At the PBEsol+DMFT level, Nb1 O1 [No. 221] shows a maximum long-time d-shell magnetic moment in the paramagnetic phase of 0.107 μB, a maximum equal-time d-shell moment of 1.582 μB and a quasiparticle mass enhancement of 1.129.
According to DSH, Al2 As4 Ca3 [No. 15] (biaxially strained by +1.2% in the (010) plane) has a calculated direct gap E_g,dir of 1.958 eV.
According to r²SCAN+D4, PNO [P32] has a ΔH_f of -1.3 eV per atom. As measured, PNO (alloy, I-42d) has a formation enthalpy of -371.7 kJ/mol, or -1.284 eV/atom (298 K, high-temperature solution calorimetry in sodium molybdate melt).
At the HSE06 level, Cd2 La1 [No. 191] shows a calculated band-gap energy of 0.0 eV.